Calculated properties

When CaCdZn₂S₄ (Amm2) (+1.5% uniaxial strain along [100]) is calculated with r²SCAN (remark: without LO-TO splitting), the highest-frequency Γ mode without LO–TO splitting is 320 cm-1.
We ran MACE-MPA-0 (machine-learned potential) on RbKNaBi (F4̄3m) (remark: without LO-TO splitting) and found that its highest-frequency Γ mode without LO–TO splitting is 117 cm-1.
When MgMnCo₂ (P4/mmm) (-2.25% biaxial strain in the (001) plane) is calculated with PET-OMat-S (machine-learned potential) (remark: without LO-TO splitting), the highest-frequency Γ mode without LO–TO splitting is 303 cm-1.
We ran GGA-PBEsol on CrRh₂ (Cmcm) (remark: without LO-TO splitting) and found that its highest-frequency Γ mode without LO–TO splitting is 277 cm-1.
We ran PET-OMat-S (machine-learned potential) on RhCu₇ (Fm3̄m) (remark: without LO-TO splitting) and found that its highest-frequency Γ mode without LO–TO splitting is 265 cm-1.
We ran GGA-PBEsol on Zr₂Se (P3̄m1) (remark: without LO-TO splitting) and found that its highest-frequency Γ mode without LO–TO splitting is 239 cm-1.
We ran PET-OMAD-S+D3(BJ) (machine-learned potential) on γ-H4NBr (P4/nmm) (+1.5% uniaxial strain along [100]) (remark: without LO-TO splitting) and found that its highest-frequency Γ mode without LO–TO splitting is 3108 cm-1. As measured, unstrained H4NBr (phase II, disordered cubic (CsCl type), P-43m) has a highest zone-centre phonon of 3135 cm⁻¹ (single crystal, 300 K, F2 N-H stretch (nu3), highest Raman-active fundamental, Raman scattering).
We ran GGA-PBEsol on Zn2GaPN4 (I-4) (+3% biaxial strain in the (001) plane) (remark: without LO-TO splitting) and found that its highest-frequency Γ mode without LO–TO splitting is 844 cm-1.
When gamma-TiCu (-1.5% biaxial strain in the (110) plane) is calculated with SevenNet-l3i5 (machine-learned potential) (remark: without LO-TO splitting), the highest-frequency Γ mode without LO–TO splitting is 291 cm-1.
We ran GGA-PBEsol on pyrite-type SiN₂ (+2.4% biaxial strain in the (001) plane) (remark: without LO-TO splitting) and found that its highest-frequency Γ mode without LO–TO splitting is 989 cm-1.
When CsYSnCl₆ (P312) is calculated with GGA-PBEsol (remark: without LO-TO splitting), the highest-frequency Γ mode without LO–TO splitting is 252 cm-1.
We ran GGA-PBEsol on tetragonal SrHfO₃ (I4/mcm) (+4.5% biaxial strain in the (100) plane) (remark: without LO-TO splitting) and found that its highest-frequency Γ mode without LO–TO splitting is 758 cm-1.
When Al6P2As3Sb (P-4m2) is calculated with r²SCAN (remark: without LO-TO splitting), the highest-frequency Γ mode without LO–TO splitting is 443 cm-1.
When MoMnFeAl (P4mm) (+2.4% biaxial strain in the (100) plane) is calculated with MACE-MPA-0 (machine-learned potential) (remark: without LO-TO splitting), the highest-frequency Γ mode without LO–TO splitting is 271 cm-1.
When Zr₂CuSn (P4/mmm) is calculated with HSE06 (remark: without LO-TO splitting), the highest-frequency Γ mode without LO–TO splitting is 247 cm-1.
We ran r²SCAN on rock-salt InN (+3% uniaxial strain along [110], other dimensions held) (remark: without LO-TO splitting) and found that its highest-frequency Γ mode without LO–TO splitting is 289 cm-1. Experimentally, InN (F-43m) has a highest zone-centre phonon of 457 cm⁻¹ (film, Raman scattering).
We ran PET-OMat-S (machine-learned potential) on SrMnRhP₂ (I4̄m2) (remark: without LO-TO splitting) and found that its highest-frequency Γ mode without LO–TO splitting is 376 cm-1.
We ran MACE-MPA-0 (machine-learned potential) on MnPd2In (Fm-3m) (-0.75% biaxial strain in the (001) plane) (remark: without LO-TO splitting) and found that its highest-frequency Γ mode without LO–TO splitting is 161 cm-1.
We ran GGA-PBEsol on ordered Cd₀.₅Hg₀.₅S₀.₂₅Te₀.₇₅ (Pmm2) (remark: without LO-TO splitting) and found that its highest-frequency Γ mode without LO–TO splitting is 233 cm-1.
We ran HSE06 on Au₈SF₆ (R3̄) (remark: without LO-TO splitting) and found that its highest-frequency Γ mode without LO–TO splitting is 419 cm-1.
We ran r²SCAN on PrSeF (P4/nmm) (remark: without LO-TO splitting) and found that its highest-frequency Γ mode without LO–TO splitting is 304 cm-1.
When Ba2SrCa7Cd2 (I4mm) is calculated with GGA-PBEsol (remark: without LO-TO splitting), the highest-frequency Γ mode without LO–TO splitting is 168 cm-1.
When NaN₃ (I4/mcm) is calculated with PET-MAD-S 1.6 (machine-learned potential) (remark: without LO-TO splitting), the highest-frequency Γ mode without LO–TO splitting is 2121 cm-1.
We ran PET-OMAD-S (machine-learned potential) on YSc₂InN₄ (Cmmm) (+1% biaxial strain in the (001) plane, other dimensions held) (remark: without LO-TO splitting) and found that its highest-frequency Γ mode without LO–TO splitting is 607 cm-1.